Mn3Al2Si3O12 [Ia-3d]; hybrid DFT (HSE06); effective isotropic shear modulus μ 93.1 GPa; polycrystalline Young's modulus E 237 GPa; isotropic transverse contraction ratio 0.275; C11 303 GPa; C12 112 GPa; C13 112 GPa; vs observed: shear modulus = 93.35 GPa (garnet, 298 K, Hill average from single-crystal constants, resonance), Poisson's ratio = 0.274 (garnet, single crystal, 298 K, Hill average of single-crystal constants, resonance), C11 = 309.5 GPa (spessartite, garnet, single crystal, 298 K, 95 mol% spessartite), C12 = 114 GPa (295 K, Brillouin scattering)
CABB double perovskite, structure from r2SCAN with the rVV10 vdW correction; G₀W₀@r2SCAN; calculated band-gap energy 2.7 eV; vs observed: band gap = 2.22 eV (cubic double perovskite, powder, UV-Vis absorption)